## HgZnTe2 (I-42d)
HSE06+D3 results
calculated bandgap: 1.17 eV

## O2 Sb1 Tl1 (C2/c, #15)
hybrid DFT (HSE06) results
calculated bandgap: 1.79 eV

## PtGeTe (Pca21)
hybrid DFT (HSE06) results
calculated bandgap: 0.35 eV

## Cs2NiSe16 (P-4b2)
hybrid DFT (HSE06) results
calculated bandgap: 1.43 eV

## Al1 Ge1 N1 Na2 O3 (Pmn2$_1$, #31)
hybrid DFT (HSE06) results
calculated bandgap: 2.74 eV

## chalcopyrite magnesium silicon arsenide
DD-RSH-CAM with spin-orbit coupling results
calculated bandgap: 1.88 eV
experimental value: band gap = 1.83 eV

## Hf2Pt2InAs (I-42d)
DFT (r2SCAN) results
calculated bandgap: 1.01 eV

## Ca1 Mg1 Mn2 O4 (Pmn2$_1$, #31)
DFT (r2SCAN) results
calculated bandgap: 1.36 eV

## ordered BeTe$_{0.5}$Se$_{0.5}$ (I$\bar{4}$2d, #122)
hybrid DFT (HSE06) results
calculated bandgap: 2.93 eV

## O5 Ra3 S2 Sn2 (I4/mmm, #139)
hybrid DFT (HSE06) results
calculated bandgap: 1.22 eV

## Cs4 Ga3 Sb13 Zn7 (R3c, #161)
hybrid DFT (HSE06) results
calculated bandgap: 0.36 eV

## Pt1 S1 Si1 (Pbca, #61)
hybrid DFT (HSE06) results
calculated bandgap: 1.79 eV

## As2 Ge2 Te5 (Cm, #8)
r2SCAN+rVV10 results
calculated bandgap: 0.38 eV

## Au3 Ga4 Na1 S8 (Pbam, #55)
r2SCANh results
calculated bandgap: 2.60 eV

## LaY(BO3)2 (P21/c)
DFT (r2SCAN) results
calculated bandgap: 5.16 eV

## zirconium carbosulfide MAX phase
DFT (r2SCAN) results
calculated bandgap: 0.00 eV
experimental value: band gap = 0 eV (211 MAX phase, hexagonal, metallic, no gap)

## ordered Mg$_{0.5}$Cd$_{0.5}$Te$_{0.75}$Se$_{0.25}$ (C2, #5)
hybrid DFT (HSE06) results
calculated bandgap: 2.32 eV

## ThMo6Se8 (R-3)
G0W0 with spin-orbit coupling results
calculated bandgap: 0.94 eV

## Cr1 Mo1 N4 (Pmmn, #59)
hybrid DFT (HSE06) results
calculated bandgap: 0.93 eV

## ScZr2Ir2AgSnSb2 (Imm2), start: r²SCAN
GW (G₀W₀@r2SCAN) results
calculated bandgap: 1.14 eV

## defect pyrochlore KTO
DD-r2SCANH with spin-orbit coupling results
calculated bandgap: 5.89 eV
experimental value: band gap = 4.6 eV (powder)

## As2 Rb2 Zr1 (Ibam, #72)
an optimally tuned hybrid with spin-orbit coupling results
calculated bandgap: 1.57 eV

## Al2 Ba1 O7 Sb2 (R32, #155)
DD-r2SCANH with spin-orbit coupling results
calculated bandgap: 5.68 eV

## calcium antimonide (P$\bar{3}$m1, #164)
hybrid DFT (HSE06) results
calculated bandgap: 1.45 eV

## rhombohedral BiAlO3 (R3c)
DD-RSH-CAM with spin-orbit coupling results
calculated bandgap: 4.28 eV

## As1 Se2 Tl1 (Cc, #9)
hybrid DFT (HSE06) results
calculated bandgap: 1.20 eV

## Ag6 F1 Nb7 S13 (P6$_3$, #173)
r2SCAN+rVV10 results
calculated bandgap: 0.00 eV

## Ge1 I2 Sb2 (R$\bar{3}$m, #166)
HSE06+D3 results
calculated bandgap: 0.82 eV

## Bi2 Ca1 Mg4 Sn1 (Amm2, #38)
hybrid DFT (HSE06) results
calculated bandgap: 0.49 eV

## lanthanum niobate (C2/c, #15)
hybrid DFT (HSE06) results
calculated bandgap: 5.27 eV
experimental value: LaNbO4 (monoclinic fergusonite, C2/c): band gap = 4.35 eV (powder, UV-vis diffuse reflectance)

## Na3Li3As2 (Cmce)
hybrid DFT (HSE06) results
calculated bandgap: 1.36 eV

## Mg4SbBr5 (I41/amd)
hybrid DFT (HSE06) results
calculated bandgap: 2.38 eV